We ran PET-OMAD-S (machine-learned potential) on otavite (CdCO$_3$) (at 4.5 GPa) and found that its volume is 10.9 Å³ per atom. Experimentally, CdCO3 (R-3c) at ambient pressure has a volume of 11.39 Å³/atom (diffraction).
When trigonal Al$_3$PSb$_2$ in P3m1, #156 (+0.8% uniaxial deformation along [0001]) is calculated with r2SCAN (remark: without LO-TO splitting), the highest zone-center phonon is 433 cm⁻¹.
We ran LDA on tetragonal MoCo$_4$Al$_3$ in P4/mmm, #123 and found that its formation energy is -0.45 eV per atom.
We ran vdW-DF3-opt2 on wurtzite CdO (biaxially strained by +4.5% in the (10$\bar{1}$0) plane) (remark: without LO-TO splitting) and found that its highest zone-center phonon is 429 cm⁻¹. In experiments on unstrained CdO (rocksalt, Fm-3m), the highest zone-centre phonon is 262 cm⁻¹ (infrared measurements).